DFT results

When Gd2O2Se (P-3m1) is measured, the band gap is 3.6 eV (powder). r2SCAN meta-GGA predicts that Gd2O2Se (gadolinium oxyselenide) (space group P-3m1) has a calculated band gap of 2.46 eV.

HSE06 hybrid DFT predicts that Sn5Nb3O12F (space group P6_3/m) has a calculated band gap of 3.51 eV.

HSE06 hybrid DFT gives Ca5Sb2Te2 (space group Cmce) a calculated band gap of 1.31 eV.

r2SCANh gives YIn7Al24P32 (space group P-43m) a calculated band gap of 2.48 eV.

HSE06 hybrid DFT gives RuHg7As8P8 (space group P1) a calculated band gap of 0.00 eV.

HSE06 hybrid DFT predicts that Cs2PbTe3 (space group Pnma) has a calculated band gap of 0.67 eV.

HSE06 with spin-orbit coupling predicts that Y4BiS2 (space group Cmcm) has a calculated band gap of 0.00 eV.

r2SCAN meta-GGA gives Ta8N13 (space group Pm) (non-spin-polarized) a calculated band gap of 0.00 eV.

HSE06 hybrid DFT predicts that Ag3BO3 (silver orthoborate) (space group R-3c) has a calculated band gap of 2.23 eV.

G0W0 with spin-orbit coupling predicts that Ba4Sb2O (space group I4mm) has a calculated band gap of 1.34 eV.

When DyCrO3 (Pnma) is measured, the band gap is 3.28 eV (powder, UV-Vis diffuse reflectance). r2SCAN+U gives DyCrO3 (dysprosium chromite) (space group Pnma) (remark: 4f levels left out) a calculated band gap of 3.00 eV.

r2SCAN meta-GGA predicts that NdSc3Zr4O14 (space group R-3m) (remark: 4f levels left out) has a calculated band gap of 2.81 eV.

Measurements on Ga0.75Al0.25N (alloy, P63mc) find a band gap of 3.95 eV (film, 106 nm, 300 K, spectroscopic ellipsometry). r2SCANh predicts that ordered Ga0.75Al0.25N (space group Cm) has a calculated band gap of 3.68 eV.

HSE06 hybrid DFT gives Er3InS6 (space group Cmc2_1) (remark: 4f levels left out) a calculated band gap of 2.97 eV.

r2SCAN meta-GGA predicts that ordered Sc2.5In0.5N2 (space group R-3m) has a calculated band gap of 0.00 eV.

HSE06 hybrid DFT predicts that Zr6Ga2O (space group Fm-3m) has a calculated band gap of 0.14 eV.

HSE06 hybrid DFT predicts that ZnGa2SnO6 (space group R3) has a calculated band gap of 3.70 eV.

r2SCAN meta-GGA gives Ti2AlO (space group P6_3/mmc) a calculated band gap of 0.00 eV.

r2SCAN meta-GGA gives LaFeRhSi2 (space group I-4m2) a calculated band gap of 0.00 eV.

DD-r2SCANH with spin-orbit coupling gives AlGeSe3 (space group P-31m) a calculated band gap of 2.47 eV.

r2SCAN meta-GGA gives YZrSn (space group I4/mmm) a calculated band gap of 0.00 eV.

HSE06 hybrid DFT gives Co10Ge3O16 (space group R-3m) a calculated band gap of 3.31 eV.

HSE06 hybrid DFT gives Cs2S3 (space group Cmc21) a calculated band gap of 2.42 eV.

HSE06 hybrid DFT gives YAlS3 (space group Ama2) a calculated band gap of 3.28 eV.

HSE06 hybrid DFT gives K3Tl(TeO3)2 (space group P-3) a calculated band gap of 3.70 eV.

HSE06 hybrid DFT gives GdAg3Br6 (space group C2) a calculated band gap of 3.29 eV.

r2SCANh gives Ba2CdTe3 (space group Pnma) a calculated band gap of 2.34 eV.

r2SCAN meta-GGA predicts that ZrNi2Si2 (space group I4/mmm) has a calculated band gap of 0.00 eV.

QSGW gives chalcopyrite BeSnAs2 a calculated band gap of 1.69 eV.

r2SCAN+rVV10 predicts that K4Sn3Se8 (space group Ccce) has a calculated band gap of 1.85 eV.

In the lab, HfSe2 (P-3m1) shows a band gap of 1.1 eV. HSE06 hybrid DFT predicts that 1T-hafnium diselenide (space group P-3m1) has a calculated band gap of 1.01 eV.

HSE06 with spin-orbit coupling gives Cd4TeSe3 (space group Pmm2) a calculated band gap of 1.14 eV.